DFT results

ZrGeN2 (P4/mmm, No. 123)
functional: MACE-MPA-0 (machine-learned potential)
remark: without LO-TO splitting
highest phonon wavenumber at q = 0 (without LO–TO splitting): 338 cm-1

Cd4SeSTe2 (P4/mmm, No. 123)
functional: LDA
remark: doubtful
DOS near EF (about ±0.2 eV): 0.301 states/eV per atom

α-stannous oxide, ε_biax = -1.5% in the (001) plane
functional: rev-vdW-DF2
strain perpendicular to the (001) plane: 1.249 %

rhombohedral double perovskite Ba2BiTaO6
functional: HSEsol
computed minimum direct band gap: 3.543 eV
observed: Ba2BiTaO6 (R-3): band gap 3.2 eV (film, 40 nm, optical absorption)

AgMnHf2F11 (C2/m, No. 12)
functional: PBE+U
formation energy per atom: -3.57 eV per atom

MgCdZn2O4 (P3m1, No. 156), P3m1-ordered, unlike-pair fraction 40%
functional: PBEsol
volume: 12.9 Å^3/atom

hafnium orthosilicate (Cmmm, No. 65), sheared by +3% between the [010] and [100] axes
functional: PBEsol
me*: 0.53 m0

ordered Ge0.375Si0.625 (Cm, No. 8), +3% strain applied along the [100] axis
functional: GFN1-xTB (tight binding)
volume: 23.2 Å^3/atom